## ordered LaTa0.5Nb0.5O4 in C2, monoclinic
LC-ωPBE results
calculated band gap: 10.86 eV

## CoMo in R-3m, rhombohedral
N12 results
remark: not the ground state
net magnetic moment: 0.13 μB per atom

## ordered Ta0.5Nb0.5S2 in P-3m1, trigonal
HSE06+D3(BJ) results
density of states within about 0.4 eV of the Fermi level: 0.560 states/eV per atom

## Ni2Pt3Fe2 in Cm, monoclinic, -2% biaxial strain parallel to (010)
r2SCAN meta-GGA results
density of states within about 0.2 eV of the Fermi level: 0.773 states/eV per atom
spin polarisation near the Fermi level: -57.32 %
largest spin moment on one atom: 3.146 μB

## Mo2VZrN4 in P2/m, monoclinic, P2/m configuration, 44% heteroatomic pairs
HSE06 hybrid DFT results
density of states within about 0.4 eV of the Fermi level: 0.368 states/eV per atom

## Au4TiTa7 in I4mm, tetragonal
HSE06 hybrid DFT results
formation energy: -0.12 eV per atom

## Al2GaN3 in Imm2, orthorhombic
optB88-vdW results
remark: doubtful
hole mass (harmonic mean over directions): 0.651 m_e

## Ca3SiO5 in I4/mcm
MACE-MPA-0 (machine-learned potential) results
formation energy: -3.12 eV per atom
experimental value: Ca3SiO5 (phase not stated): formation enthalpy = -688 kcal/mol, or -3.31 eV/atom (298 K)

## Al3BAs4 in R3m, rhombohedral
revTPSS results
hole mass (harmonic mean over directions): 0.191 m_e

## Te2Se in P63mc
r2SCAN+D3(BJ) results
mean electron effective mass: 0.12 electron masses

## Ba4Ge3O10 in I4/mmm, tetragonal
HSE06 hybrid DFT results
calculated band gap: 1.98 eV

## Au3CuHf4Ge8 in I-42m, tetragonal
r2SCAN meta-GGA results
density of states within about 0.4 eV of the Fermi level: 0.370 states/eV per atom

## Al8Ga4PtCuY2 in I4/mmm, tetragonal
SevenNet-l3i5 (machine-learned potential) results
elastic constant C44: 17.23 GPa
Poisson's ratio (Hill average): 0.397
longitudinal speed of sound in a polycrystal: 4.799 km/s
transverse speed of sound in a polycrystal: 1.984 km/s
elastic Debye temperature: 253.8 K

## cubic perovskite PbCsBr3
WC results
hole mass (harmonic mean over directions): 0.134 m_e
experimental value: PbCsBr3 (Pnma): hole mass = 0.26 m_e (angle-resolved photoelectron spectroscopy)

## YInHf2O7 in Imma
r2SCAN meta-GGA results
elastic Debye temperature: 470.8 K

## ordered Cd0.75Hg0.25S0.5Se0.5 in R3m, rhombohedral
PET-OMat-S (machine-learned potential) results
shear modulus (Hill average): 15.77 GPa
Young's modulus (Hill average): 42.58 GPa
elastic constant C11: 73.48 GPa
elastic constant C12: 36.29 GPa
elastic constant C13: 32.10 GPa
elastic constant C33: 79.12 GPa

## ordered Si0.5Sn0.5 in P4122, tetragonal, +1.8% [100]/[001] shear strain
HSE12s results
calculated smallest direct gap: 0.361 eV

## Ti3NbSi2 in Cmmm
r2SCAN meta-GGA results
density of states within about 0.4 eV of the Fermi level: 0.581 states/eV per atom
energy relative to the Fmm2 order: 11.42 meV/atom

## C4H4N8 in P21/c, monoclinic, pressurized to 6 GPa
HISS results
remark: doubtful
hole mass (harmonic mean over directions): 2.147 m_e

## CH3I in P21/c, monoclinic
HSEsol results
mean electron effective mass: 1.83 electron masses

## Ga2AlAg3S6 in P31c, trigonal, under uniaxial strain of +1.6% in the [11-20] direction
r2SCAN+rVV10 results
calculated band gap: 1.43 eV

## ordered Hf0.5Zr0.5Fe2 in P-3m1, trigonal
optB88-vdW results
calculated band gap: 0.00 eV

## Al4Ga2N3As3 in P3m1, trigonal
PET-OMat-S (machine-learned potential) results
lowest optical phonon at the zone centre (negative if imaginary): 46.60 cm⁻¹

## ScNa2SbSe2S2 in P2/m, monoclinic
rev-vdW-DF2 results
calculated smallest direct gap: 1.445 eV

## Ta2W2Ru in I4/mmm
optB88-vdW results
remark: doubtful: it includes the strain energy of another functional's geometry
formation energy: -0.21 eV per atom

## CoLaSiP in P4/nmm, tetragonal
DFT (PBEsol) results
density of states within about 0.2 eV of the Fermi level: 0.558 states/eV per atom
spin polarisation near the Fermi level: 23.64 %
shear modulus (Hill average): 52.04 GPa
Young's modulus (Hill average): 133.2 GPa
elastic constant C11: 178.7 GPa
elastic constant C12: 61.67 GPa

## ordered Cd0.4Mg0.6S0.6Se0.4 in Imm2, orthorhombic, +1.6% biaxial strain parallel to (010)
BEEF-vdW results
mean electron effective mass: 0.20 electron masses

## GaHf4S8 in F-43m, cubic
HSE06 hybrid DFT results
calculated band gap: 0.00 eV

## AuCu3Te2 in I4132, cubic
SevenNet-0 (machine-learned potential) results
lowest optical phonon at the zone centre (negative if imaginary): -29.37 cm⁻¹

## LiYO2 in P4/nmm
MACE-MPA-0+D3(BJ) (machine-learned potential) results
remark: without LO-TO splitting
highest zone-center phonon frequency: 705 cm⁻¹

## delta-Ni2Al3 in P-3m1
PBEsol+DMFT results
largest lasting moment of a d shell in the paramagnet: 0.034 μB
largest instantaneous moment of a d shell: 0.939 μB
mass enhancement of the quasiparticles: 1.099

## ordered Ta0.5Nb0.5MnCr in Imm2, orthorhombic, using the TaNbV2Cr2 cell parameters
v2-sregTM results
density of states within about 0.2 eV of the Fermi level: 1.097 states/eV per atom
spin polarisation near the Fermi level: 27.15 %
largest spin moment on one atom: 1.629 μB